{"formula": "ZrSiC2", "sg": "P63mc", "xc": "r²SCAN", "unit-cell edge length a [Å]": 3.307, "c lattice constant [Å]": 11.25}
{"formula": "Pb2SSe", "sg": "P4/mmm", "case": "Br substituting for S, 1 in 8", "xc": "GGA-PBEsol", "unit-cell edge length a [Å]": 4.267, "c lattice constant [Å]": 6.036, "mean dopant–neighbour distance over the 6 closest atoms [Å]": 3.193, "ΔV/V (per-atom volumes) [%]": 1.356}
{"formula": "B2 CoAl", "sg": "#221", "case": "Cr atom occupying an Al lattice site, 1 in 16", "xc": "GGA-PBEsol", "unit-cell edge length a [Å]": 2.823, "mean dopant–neighbour distance over the 8 closest atoms [Å]": 2.437, "ΔV/V (per-atom volumes) [%]": 0.041}
{"formula": "ZrTa2C3", "sg": "#164", "xc": "GGA-PBEsol", "unit-cell edge length a [Å]": 3.186, "c lattice constant [Å]": 7.824, "crystallographic density D_x [g/cm3]": 11.81, "mean nearest-neighbour distance [Å]": 2.239, "minimum atomic pair distance r_min [Å]": 2.222}
{"formula": "Sr2HfRuO6", "sg": "#87", "case": "N atom occupying an O lattice site (6-fold site), 16.7% N", "xc": "GGA-PBEsol", "unit-cell edge length a [Å]": 5.609, "mean dopant–neighbour distance over the 2 closest atoms [Å]": 1.987, "ΔV/V (per-atom volumes) [%]": 0.666}
{"formula": "Ti6C5N", "sg": "#12", "case": "As atom occupying a C lattice site (site 1 of 3), 1 in 15", "xc": "DFT-LDA", "unit-cell edge length a [Å]": 5.272, "cell length b [Å]": 9.106, "c lattice constant [Å]": 5.262, "mean dopant–neighbour distance over the 6 closest atoms [Å]": 2.319, "ΔV/V (per-atom volumes) [%]": 3.634}
{"formula": "Pt2CuAl", "sg": "#123", "case": "Sn atom occupying an Al lattice site, 25% Sn", "xc": "GGA-PBE", "unit-cell edge length a [Å]": 4.007, "c lattice constant [Å]": 3.630, "mean dopant–neighbour distance over the 12 closest atoms [Å]": 2.792, "ΔV/V (per-atom volumes) [%]": 3.342}
{"formula": "MgCu4Sn", "sg": "#216", "case": "Ti atom occupying a Mg lattice site, 1 in 4", "xc": "GGA-PBE", "unit-cell edge length a [Å]": 7.072, "mean dopant–neighbour distance over the 16 closest atoms [Å]": 2.947, "ΔV/V (per-atom volumes) [%]": -0.720}
{"formula": "rock-salt ZrC", "sg": "#225", "xc": "GGA-PBEsol", "unit-cell edge length a [Å]": 4.668, "crystallographic density D_x [g/cm3]": 6.743, "mean nearest-neighbour distance [Å]": 2.334, "minimum atomic pair distance r_min [Å]": 2.334, "experiment": "a = 4.694 Å, density 6.73 g/cm³ (cubic, 293 K)"}
{"formula": "MgZnO2", "sg": "#38", "case": "Cl atom occupying an O lattice site (next to 2 Mg and 3 Zn), under -0.5% of biaxial strain in the (10-10) plane, 1 in 16", "xc": "GGA-PBEsol", "unit-cell edge length a [Å]": 4.260, "cell length b [Å]": 3.458, "c lattice constant [Å]": 6.273, "mean dopant–neighbour distance over the 5 closest atoms [Å]": 2.364, "ΔV/V (per-atom volumes) [%]": 3.583}
{"formula": "WTe2", "case": "2D sheet", "xc": "GGA-PBEsol", "unit-cell edge length a [Å]": 3.487, "mean nearest-neighbour distance [Å]": 2.708, "thickness between the outermost atoms [Å]": 3.622, "Te–neighbour distance averaged over the 3 closest atoms [Å]": 2.708}
{"formula": "Hf4S7Se", "sg": "#156", "xc": "PBE+D3(BJ)", "unit-cell edge length a [Å]": 7.237, "c lattice constant [Å]": 5.827}
{"formula": "TiWCN", "sg": "P3m1", "case": "Zr substituting for Ti, 11.1% Zr", "xc": "GGA-PBE", "unit-cell edge length a [Å]": 2.928, "c lattice constant [Å]": 5.643, "mean dopant–neighbour distance over the 6 closest atoms [Å]": 2.272, "ΔV/V (per-atom volumes) [%]": 1.366}
{"formula": "Sc2GaN3", "sg": "#164", "xc": "GGA-PBE", "unit-cell edge length a [Å]": 3.161, "c lattice constant [Å]": 7.588}
{"formula": "CoPt2NiAl4", "sg": "Amm2", "case": "under +1.5% of biaxial strain in the (001) plane (on the ordered crystal's own axes)", "xc": "GGA-PBEsol", "unit-cell edge length a [Å]": 4.331, "cell length b [Å]": 5.698, "c lattice constant [Å]": 8.553}
{"formula": "fluorite-type CoSi2", "sg": "Fm-3m", "xc": "GGA-PBE", "unit-cell edge length a [Å]": 5.372, "experiment": "a = 5.356 Å (CaF2 structure, 298 K)"}
{"formula": "LaRu3B2", "sg": "#191", "xc": "r²SCAN", "unit-cell edge length a [Å]": 5.580, "c lattice constant [Å]": 3.024, "crystallographic density D_x [g/cm3]": 9.444, "mean nearest-neighbour distance [Å]": 2.345, "La–neighbour distance averaged over the 20 closest atoms [Å]": 3.173, "experiment": "a = 5.605, c = 3.006 Å (diffraction)"}
{"formula": "Na2CdPb", "sg": "#216", "xc": "r²SCAN", "unit-cell edge length a [Å]": 7.366, "experiment": "a = 7.39 Å (diffraction)"}
{"formula": "ZrTiSe3Te", "sg": "#6", "xc": "PBE+D3(BJ)", "unit-cell edge length a [Å]": 6.148, "cell length b [Å]": 3.624, "c lattice constant [Å]": 6.348, "crystallographic density D_x [g/cm3]": 5.913, "mean nearest-neighbour distance [Å]": 2.617, "β (conventional cell) [°]": 90.12}
{"formula": "Pt2GeSi", "sg": "#6", "xc": "r²SCAN", "unit-cell edge length a [Å]": 8.320, "cell length b [Å]": 3.645, "c lattice constant [Å]": 8.331, "β (conventional cell) [°]": 93.22}
{"formula": "BaPCl", "sg": "#9", "case": "S atom occupying a Cl lattice site, under -3% of biaxial strain in the (001) plane (on the ordered crystal's own axes), 12.5% S", "xc": "GGA-PBEsol", "unit-cell edge length a [Å]": 8.911, "cell length b [Å]": 4.596, "c lattice constant [Å]": 9.608, "mean distance between the dopant and the closest atom [Å]": 2.090, "ΔV/V (per-atom volumes) [%]": -0.095}
{"formula": "Sn2AsBr", "sg": "Pmn21", "xc": "rev-vdW-DF2", "unit-cell edge length a [Å]": 4.162, "cell length b [Å]": 11.47, "c lattice constant [Å]": 4.915, "crystallographic density D_x [g/cm3]": 5.554, "mean nearest-neighbour distance [Å]": 2.773, "average interlayer distance d [Å]": 11.47}
{"formula": "Sr2Sc2CAs2", "sg": "P-6m2", "case": "Ag substituting for Sr, 1 in 8", "xc": "GGA-PBEsol", "unit-cell edge length a [Å]": 3.956, "c lattice constant [Å]": 12.32, "mean dopant–neighbour distance over the 4 closest atoms [Å]": 2.816, "ΔV/V (per-atom volumes) [%]": -3.787}
{"formula": "LiTi2O4", "sg": "#141", "case": "Fe atom occupying a Li lattice site, 1 in 4", "xc": "GGA-PBE", "unit-cell edge length a [Å]": 5.989, "c lattice constant [Å]": 8.484, "mean dopant–neighbour distance over the 4 closest atoms [Å]": 1.995, "ΔV/V (per-atom volumes) [%]": 0.878}
{"formula": "Zr3Ti4NbN8", "sg": "Pm", "case": "S substituting for N (site 3 of 8), 6.25% S", "xc": "GGA-PBE", "unit-cell edge length a [Å]": 5.455, "cell length b [Å]": 3.154, "c lattice constant [Å]": 10.49, "mean dopant–neighbour distance over the 6 closest atoms [Å]": 2.455, "ΔV/V (per-atom volumes) [%]": 3.465}
{"formula": "Al4SeS3", "sg": "#156", "xc": "PBE+D3(BJ)", "unit-cell edge length a [Å]": 3.589, "c lattice constant [Å]": 15.89}
{"formula": "KLiNb2Se4", "sg": "#164", "xc": "GGA-PBEsol", "unit-cell edge length a [Å]": 3.517, "c lattice constant [Å]": 14.82, "crystallographic density D_x [g/cm3]": 5.729, "mean nearest-neighbour distance [Å]": 2.681, "minimum atomic pair distance r_min [Å]": 2.602}
{"formula": "ZrTiCoSi2", "sg": "#119", "xc": "GGA-PBEsol", "unit-cell edge length a [Å]": 3.758, "c lattice constant [Å]": 10.59}
{"formula": "zinc-blende SiGe", "sg": "#216", "case": "Ga atom occupying a Si lattice site, 12.5% Ga", "xc": "GGA-PBEsol", "unit-cell edge length a [Å]": 5.574, "mean dopant–neighbour distance over the 4 closest atoms [Å]": 2.423, "ΔV/V (per-atom volumes) [%]": 0.896}
{"formula": "PbTiO3", "sg": "#35", "case": "F atom occupying an O lattice site (2-fold site), under +1% of biaxial strain in the (110) plane, 1 in 18", "xc": "GGA-PBE", "unit-cell edge length a [Å]": 5.438, "cell length b [Å]": 5.481, "c lattice constant [Å]": 4.802, "mean dopant–neighbour distance over the 2 closest atoms [Å]": 2.117, "ΔV/V (per-atom volumes) [%]": 0.422}
{"formula": "NiAs-type TiS", "xc": "GGA-PBE", "unit-cell edge length a [Å]": 3.259, "c lattice constant [Å]": 6.465, "crystallographic density D_x [g/cm3]": 4.464, "mean nearest-neighbour distance [Å]": 2.480, "minimum atomic pair distance r_min [Å]": 2.480, "experiment": "a = 3.299, c = 6.38 Å (NiAs type, 298 K), density 4.46 g/cm³ (hexagonal, theoretical density)"}
{"formula": "theta-CuGa2", "sg": "#123", "case": "Pt atom occupying a Cu lattice site, 1 in 8", "xc": "DFT-LDA", "unit-cell edge length a [Å]": 2.796, "c lattice constant [Å]": 5.704, "mean dopant–neighbour distance over the 12 closest atoms [Å]": 2.671, "ΔV/V (per-atom volumes) [%]": 1.289}